Computed values

* RbLi2CrO4 (I-42m), spins antiparallel between neighbouring (001) planes: vdW-DF-cx (remark: doubtful: it includes the strain energy of another functional's geometry) energy relative to the FM-initialized state -0.64 meV per Cr atom
* NbRh2Al (Fm-3m): BLYP DOS near EF (about ±0.2 eV) 1.359 states/eV per atom, average band velocity magnitude at EF 2.004 10⁵ m/s
* C4H3OsO4P (Cc): DFT-PBEsol (remark: doubtful) mh* (harmonic average over directions) 8.268 m0
* Y6Ga2N (Fm-3m): hybrid DFT (HSE06) E_form -0.7 eV per atom
* β-Li3TaO4 (C2/c), pressurized to 5 GPa: DFT-PBEsol volume per atom 9 Å³/atom [experiment: Li3TaO4 (C2/c) at ambient pressure: volume 9.43 Å³/atom (293 K, diffraction)]
* ZnSb2Te (R3m): r2SCAN+D3(BJ) elastic stiffness coefficient c44 17.08 GPa, polycrystalline Poisson's ratio ν (Hill average) 0.264
* ScPdSb2 (P4/nmm): DFT (r2SCAN) E_form -0.7 eV per atom
* HgIrF6 (R-3): DFT (r2SCAN) lattice constant a 5.164 Å, unit cell dimension c 14.85 Å, density 7.362 g/cm^3, average nearest-neighbor distance ⟨dNN⟩ 1.987 Å
* Mn3Ga (Pm-3m): DFT (r2SCAN) DOS near EF (about ±0.2 eV) 0.777 states/eV per atom, average band velocity magnitude at EF 2.374 10⁵ m/s, spin polarization around the Fermi energy -74.31 %, largest atomic spin magnetic moment 3.452 μ_B [experiment: Mn3Ga (D0_22, I4/mmm): ordered moment 3.29 μB (for Mn, 2b site, total magnitude, tilted 21 deg from c-axis, neutron diffraction)]
* Pb5ZnSe6 (C2/m), +1% uniaxial strain parallel to [001]: DFT (r2SCAN) (remark: doubtful) average electron effective mass 0.19 m0
* MgNa2SnS4 (I-4): DFT (r2SCAN) average electron effective mass 0.39 m0
* Y2C3N6 (R-3c), ε_biax = +3.6% in the (0001) plane, all other strains zero: DFT-PBEsol strain-induced change in total energy 15.99 meV atom⁻¹, avg. in-plane stress (+ = tension) 4.432 GPa
* Cs2LiAlH6 (Fm-3m): DFT-PBEsol compression modulus 28 GPa
* C10H4Cl4N2O2 (C2/c), pressurized to 1.5 GPa: TASK calculated direct band gap 3.219 eV
* LaCoO3 (Imma): DFT (r2SCAN) (remark: doubtful) volume per atom 11 Å³/atom [experiment: LaCoO3 (Pm-3m): volume 11.15 Å³/atom (diffraction)]
* A-type La2O3: TASK (remark: doubtful) average electron effective mass 1.52 m0